Computed values

OFR2 predicts that Ba6Mo3O14 (P3, #143) has a net magnetization of 0.09 μB/atom. SevenNet-l3i5 (machine-learned potential) predicts that W3Mo2 (Fmmm, #69) (-1.5% uniaxial strain parallel to [001]) has an elastic strain energy of 2.352 meV per atom and an axial stress under uniaxial loading (tensile positive) of -3.099 GPa. PBEsol+DMFT predicts that HfZrTi2Se2Te6 (Pm, #6) has a long-time d-shell moment in the paramagnet (maximum over sites) of 0.130 Bohr magnetons, a maximum short-time (τ = 0) d-shell moment of 1.515 Bohr magnetons and a quasiparticle mass enhancement factor m*/mb of 1.106. r²SCAN predicts that Sn2NbVO8F2 (Cm) has a calculated minimum direct band gap of 3.656 eV. LDA predicts that CaSn2S3 (P-3m1, #164) (P = 4.5 GPa) has a lowest photon energy hν with α ≥ 10 μm⁻¹ of 1.744 eV, a R at 589 nm of 42.45 %, a refractive index at a wavelength of 589 nm of 4.573, a k (589 nm) of 0.853, a refractive index at a wavelength of 193 nm of 1.054 and a k (193 nm) of 1.959. When Pt (Fm-3m) is measured, the shear modulus is 64 GPa (approximate, sample dependent), the Young's modulus is 165 GPa (298 K), the C11 is 358 GPa (extrapolated to 0 K) and the C12 is 251 GPa (cubic, single crystal, 298 K). rev-vdW-DF2 predicts that face-centered cubic platinum has an electronic density of states near the Fermi level (within about 0.2 eV) of 1.838 states/eV per atom, an average electron speed at the Fermi level of 4.223 10⁵ m/s, a shear modulus (VRH average) of 62.14 GPa, a Young's modulus (Voigt–Reuss–Hill average) of 172.8 GPa, a c11 of 326.8 GPa and a c12 of 230.9 GPa. rev-vdW-DF2 gives SiH8 (I-4m2, #119) (P = 1 GPa) a direction-averaged hole mass mh (harmonic mean) of 2.380 m₀. AM05 predicts that TiAl3-type Pd3In (+1.5% uniaxial strain parallel to [100]) has an electronic density of states near the Fermi level (within about 0.2 eV) of 0.404 states/eV per atom and an average electron speed at the Fermi level of 6.419 10⁵ m/s. optB88-vdW gives Pb2AlNbO6 (Fm-3m) (remark: without LO-TO splitting) a highest optical phonon frequency at Γ of 786 1/cm. PBEsol gives CrRhPd6 (P4/mmm, #123) (remark: not the ground state; doubtful) a volume per atom of 14.2 Å3/atom. PET-MAD-S 1.6 (machine-learned potential) gives SnGeSeTe (Pmmm, #47) (P = 2 GPa) a volume per atom of 26.4 Å3/atom. PBEsol predicts that Au7Ni2In2 (C2/m) (on the lattice of Au7Ag2In2) has a net magnetization of 0.07 μB/atom. LDA predicts that TiMnIr6 (P-6m2, #187) has a net magnetization of 0.11 μB/atom. When unstrained Co0.25Pt0.75 (Pm-3m) is measured, the saturation moment per atom is 0.61 μB. AM05 gives CoPt3 (Pm-3m) (-1% biaxial strain in the (110) plane) a net magnetization of 0.70 μB/atom. PBEsol predicts that LaCuO3 (Pm-3m, #221) (P = 16 GPa) has a calculated energy band gap of 0.00 eV. r²SCAN predicts that W2CoPtSi2 (R-3m, #166) has a density ρ of 11.67 g/cm³, an average nearest-neighbor distance of 2.438 Å, an a-axis length of 4.220 Å, a cell parameter along the c axis of 18.75 Å and an average distance from the Pt site to its 8 nearest neighbors of 2.530 Å.